| crystal | space group | theory | V/N [Å^3/atom] | experimental value |
|---|---|---|---|---|
| ZrNi$_{12}$B$_6$ | R$\bar{3}$m | r²SCAN | 9.6 | - |
| BYNO | Pn$\bar{3}$ | r²SCAN | 15.1 | Ba2YNbO6 (Fm-3m): volume 14.99 Å³/atom (diffraction) |